At the HSE06+D3 level, TiSnSe3 (Pnma, #62) shows a V/N of 22.8 Å³/atom. At the r2SCAN+rVV10 level, beta-ZnC2O4 shows a V/N of 10.1 Å³/atom. At the r²SCAN level, MoTe7S8O32 (P1, #1) (treated as non-magnetic) shows a V/N of 15.8 Å³/atom. At the r2SCAN+U level, Ca2MnF6 (P-3m1, #164) shows a V/N of 12.8 Å³/atom. At the r2SCAN+rVV10 level, Ge2Te3 (P-1, #2) shows a V/N of 35.3 Å³/atom. According to r²SCAN, Li32Ta31SbO64 (P-6m2, #187) has a V/N of 9.6 Å³/atom. At the r²SCAN level, double perovskite Ba2ZnUO6 shows a V/N of 14.8 Å³/atom. At the r²SCAN level, Ba4GeO (C2/c, #15) shows a V/N of 44.3 Å³/atom. According to HSE06, HgO2 (C2/m, #12) has a V/N of 16.5 Å³/atom. In the lab, HgO2 (Pbca) shows a volume of 14.62 Å³/atom (diffraction). At the r2SCAN+rVV10 level, Cd2InBi5 (C2/m) shows a V/N of 30.7 Å³/atom. According to r2SCAN+rVV10, MgRuGe (Pnma, #62) has a V/N of 16.1 Å³/atom. At the r²SCAN level, Sc4PtGe3 (Pmm2) shows a V/N of 19.2 Å³/atom.